Simulation summary

Formula & Symmetry & Method & Result & experimental value \\
\hline
(311) fcc aluminum surface & - & DFT (PBE) & surface energy 0.98 J/m² & Al (Fm-3m): mean surface energy = 0.98 J/m² (crystal-vapor) \\
hcp Sc & P63/mmc & DFT (PBE) & volume 24.6 Å³ per atom & volume = 25.00 Å³/atom (diffraction) \\